First-principles data

Q: What does DFT-LDA give for WTiO4 (space group Pnc2, no. 30)?
A: The density of states within about 0.4 eV of the Fermi level is 0.638 states/eV per atom.

Task: estimate the GGA-PBE result for FeGe2 (iron digermanide) (space group Fmmm, no. 69).
Answer: density of states within about 0.4 eV of the Fermi level 0.457 states/eV per atom and largest spin moment on one atom 1.309 μB
In experiments on FeGe2 (tetragonal Al2Cu type, I4/mcm), the ordered moment is 1.2 μB (for Fe).

Q: What does GGA-PBEsol give for Sn3Sb4 (space group Fd-3m, no. 227) (at 3 GPa)?
A: The density of states within about 0.4 eV of the Fermi level is 0.632 states/eV per atom and the enthalpy relative to the P63/m structure is 245.8 meV/atom.

Q: What does GGA-PBE give for TlIn (space group R-3m, no. 166)?
A: The density of states within about 0.4 eV of the Fermi level is 0.538 states/eV per atom.

Task: estimate the WC result for IrNi3Si8 (space group P4/mmm, no. 123).
Answer: density of states within about 0.4 eV of the Fermi level 0.218 states/eV per atom

Task: estimate the r²SCAN result for HfNb3O8 (space group Pmmm, no. 47) ((001) plane strained biaxially by +1.6%, remaining dimensions unchanged).
Answer: density of states within about 0.4 eV of the Fermi level 0.454 states/eV per atom, energy relative to the unstrained cell 11.00 meV/atom and mean in-plane stress, positive in tension 9.121 GPa

Task: estimate the GGA-PBEsol result for VO2 (vanadium(IV) oxide) (space group Fm-3m, no. 225).
Answer: density of states within about 0.4 eV of the Fermi level 0.636 states/eV per atom, spin polarisation near the Fermi level 99.66 %, largest spin moment on one atom 1.112 μB and energy relative to the C2/m structure 301.0 meV/atom

Task: estimate the r²SCAN result for W4Mo3N7 (space group P-6m2, no. 187) (P-6m2-ordered, unlike-pair fraction 7%).
Answer: density of states within about 0.4 eV of the Fermi level 0.532 states/eV per atom and energy relative to the P-6m2 order with 21% unlike pairs 13.58 meV/atom